{"formula": "Ba4FeO5", "sg": "Cmcm", "xc": "r²SCAN+U", "site magnetic moment (max.) [μ_B]": 3.37, "μ_0M_s [T]": 0.00, "E(lowest non-FM order) − E(FM) [meV per magnetic atom]": -64}
{"formula": "Fe6InGaSn2", "sg": "R3m, #160", "xc": "r2SCAN", "site magnetic moment (max.) [μ_B]": 2.64, "μ_0M_s [T]": 1.06, "absolute DOS spin polarization at EF [%]": 15, "E(lowest non-FM order) − E(FM) [meV per magnetic atom]": 13}
{"formula": "NaEuBO3", "sg": "P63/m, #176", "xc": "r2SCAN", "site magnetic moment (max.) [μ_B]": 6.79, "μ_0M_s [T]": 1.10, "E(lowest non-FM order) − E(FM) [meV per magnetic atom]": 2}
{"formula": "Fe3Sn2F13", "sg": "P-1, #2", "xc": "PBE", "site magnetic moment (max.) [μ_B]": 3.82, "μ_0M_s [T]": 0.00, "E(lowest non-FM order) − E(FM) [meV per magnetic atom]": -229}
{"formula": "Ti2MnFe", "sg": "Fm-3m, #225", "xc": "r2SCAN", "remark": "the magnetic order is undecided", "site magnetic moment (max.) [μ_B]": 2.65, "μ_0M_s [T]": 0.40, "absolute DOS spin polarization at EF [%]": 46, "E(lowest non-FM order) − E(FM) [meV per magnetic atom]": -0.8}
{"formula": "LiAgV2Cl6", "sg": "R3, #146", "xc": "r²SCAN+U", "site magnetic moment (max.) [μ_B]": 2.49, "μ_0M_s [T]": 0.00, "E(lowest non-FM order) − E(FM) [meV per magnetic atom]": -5.2}
{"formula": "Li4OsO5", "sg": "I4/m", "xc": "r2SCAN", "site magnetic moment (max.) [μ_B]": 0.74, "μ_0M_s [T]": 0.00, "E(lowest non-FM order) − E(FM) [meV per magnetic atom]": -135}
{"formula": "Y2Mn3Ru", "sg": "R-3m, #166", "xc": "r2SCAN", "remark": "the magnetic order is undecided", "site magnetic moment (max.) [μ_B]": 3.67, "μ_0M_s [T]": 0.00, "absolute DOS spin polarization at EF [%]": 0.0, "E(lowest non-FM order) − E(FM) [meV per magnetic atom]": -238}
{"formula": "CrNi", "sg": "P4/mmm, #123", "xc": "r2SCAN", "site magnetic moment (max.) [μ_B]": 2.60, "μ_0M_s [T]": 0.09, "absolute DOS spin polarization at EF [%]": 8}
{"formula": "W2FeB6", "sg": "R-3m", "xc": "r2SCAN", "site magnetic moment (max.) [μ_B]": 2.13, "μ_0M_s [T]": 0.00, "absolute DOS spin polarization at EF [%]": 0.0, "E(lowest non-FM order) − E(FM) [meV per magnetic atom]": -11}
{"formula": "Ba3U4O13", "sg": "I4/mmm, #139", "xc": "r2SCAN", "site magnetic moment (max.) [μ_B]": 0.84, "μ_0M_s [T]": 0.00, "E(lowest non-FM order) − E(FM) [meV per magnetic atom]": -4}
{"formula": "NiPd6Zn2Tl", "sg": "P4/nmm, #129", "xc": "r2SCAN", "site magnetic moment (max.) [μ_B]": 0.93, "μ_0M_s [T]": 0.00, "absolute DOS spin polarization at EF [%]": 0.0, "E(lowest non-FM order) − E(FM) [meV per magnetic atom]": -1}
{"formula": "Fe3InSnS2", "sg": "R-3m, #166", "xc": "r2SCAN", "site magnetic moment (max.) [μ_B]": 2.46, "μ_0M_s [T]": 0.69, "absolute DOS spin polarization at EF [%]": 15, "E(lowest non-FM order) − E(FM) [meV per magnetic atom]": 9}
{"formula": "RbCoF4", "sg": "P4/mmm, #123", "xc": "HSE06", "site magnetic moment (max.) [μ_B]": 3.15, "μ_0M_s [T]": 0.00, "E(lowest non-FM order) − E(FM) [meV per magnetic atom]": -118}
{"formula": "Mn3RuSnSb3", "sg": "C2/c, #15", "xc": "r2SCAN", "site magnetic moment (max.) [μ_B]": 3.77, "μ_0M_s [T]": 0.76, "absolute DOS spin polarization at EF [%]": 15, "E(lowest non-FM order) − E(FM) [meV per magnetic atom]": 51.8}
{"formula": "KMnAs", "sg": "P4/nmm", "lab value": "ordered moment 4.03 μB (powder, for Mn, 14 K, neutron diffraction)", "xc": "r2SCAN", "site magnetic moment (max.) [μ_B]": 4.09, "μ_0M_s [T]": 0.00, "E(lowest non-FM order) − E(FM) [meV per magnetic atom]": -370}
{"formula": "antiperovskite Fe3CuN", "lab value": "Fe3CuN (Pm-3m): saturation magnetisation 1.6992 T (300 K, 10 nm thick polycrystalline film)", "xc": "PBE", "site magnetic moment (max.) [μ_B]": 2.12, "μ_0M_s [T]": 1.50, "absolute DOS spin polarization at EF [%]": 62, "E(lowest non-FM order) − E(FM) [meV per magnetic atom]": 26}
{"formula": "SrPbV2O6", "sg": "I4mm, #107", "xc": "r²SCAN+U", "site magnetic moment (max.) [μ_B]": 0.71, "μ_0M_s [T]": 0.00, "E(lowest non-FM order) − E(FM) [meV per magnetic atom]": -28.2}
{"formula": "Li2GeVO5", "sg": "P4/nmm, #129", "xc": "r²SCAN+U", "remark": "the magnetic order is undecided", "site magnetic moment (max.) [μ_B]": 0.71, "μ_0M_s [T]": 0.00, "E(lowest non-FM order) − E(FM) [meV per magnetic atom]": 0.0}
{"formula": "Mn3GaV2O8", "sg": "P1", "xc": "r2SCAN", "site magnetic moment (max.) [μ_B]": 4.04, "μ_0M_s [T]": 0.31, "E(lowest non-FM order) − E(FM) [meV per magnetic atom]": -52}
{"formula": "WHI2", "sg": "Cmcm, #63", "xc": "r²SCAN+U+rVV10", "site magnetic moment (max.) [μ_B]": 1.03, "μ_0M_s [T]": 0.00, "E(lowest non-FM order) − E(FM) [meV per magnetic atom]": -517}
{"formula": "FeP2O7", "sg": "P21, #4", "xc": "r²SCAN+U", "site magnetic moment (max.) [μ_B]": 4.05, "μ_0M_s [T]": 0.00, "E(lowest non-FM order) − E(FM) [meV per magnetic atom]": -26}
{"formula": "Lu3AuN", "sg": "Pm-3m", "xc": "r2SCAN", "site magnetic moment (max.) [μ_B]": 0.09, "μ_0M_s [T]": 0.10, "absolute DOS spin polarization at EF [%]": 70, "E(lowest non-FM order) − E(FM) [meV per magnetic atom]": 8}
{"formula": "KZnCrO3", "sg": "R3m, #160", "xc": "r2SCAN", "remark": "the magnetic order is undecided", "site magnetic moment (max.) [μ_B]": 2.50, "μ_0M_s [T]": 0.49, "E(lowest non-FM order) − E(FM) [meV per magnetic atom]": 0.0}